First-principles data

MgCd4O5 (I-4) by TASK → calculated energy gap 1.6 eV
Mo2NZr (P4/nmm, #129) by DFT (r2SCAN) → calculated energy gap 0.0 eV
double perovskite CuO6Sr2Te by DFT (r2SCAN) → calculated energy gap 1.2 eV
Cd2MgO4Zn (Imma, #74) by hybrid DFT (HSE06) → calculated energy gap 1.9 eV
Cl6H6S2Sn (P321, #150) by hybrid DFT (HSE06) → calculated energy gap 4.2 eV
Cd3S2Te (Cc, #9) by hybrid DFT (HSE06) → calculated energy gap 1.6 eV
Ag2S2SiTe (Cmc21, #36) by HSE06+D3 → calculated energy gap 2.3 eV
Al2GeO4F2 (Pnma) by hybrid DFT (HSE06) → calculated energy gap 6.5 eV
orthorhombic MgN2Si (Pna21, #33) by an optimally tuned hybrid → calculated energy gap 6.4 eV; vs experimental value: band gap = 5.6 eV (X-ray emission and absorption)
Mg4ZnSe5 (R3m) by G0W0 with spin-orbit coupling → calculated energy gap 3.5 eV
InSe (Pnnm) by hybrid DFT (HSE06) → calculated energy gap 1.2 eV; vs experimental value: InSe (R3m): band gap = 1.22 eV (modulated reflectance at room temperature)
wolframite InO4Ta (P2/c, #13) by hybrid DFT (HSE06) → calculated energy gap 5.3 eV
Bi2In2Se5 (P-3m1) by r²SCAN+rVV10 (remark: without spin-orbit coupling) → calculated energy gap 0.5 eV
MoCr2 (Fd-3m) by r²SCAN+rVV10 → calculated energy gap 0.0 eV
Se4SnZr (P-3m1, #164) by hybrid DFT (HSE06) → calculated energy gap 1.1 eV
BGa3N4 (Pmn21, #31) by DFT (r2SCAN) → calculated energy gap 3.1 eV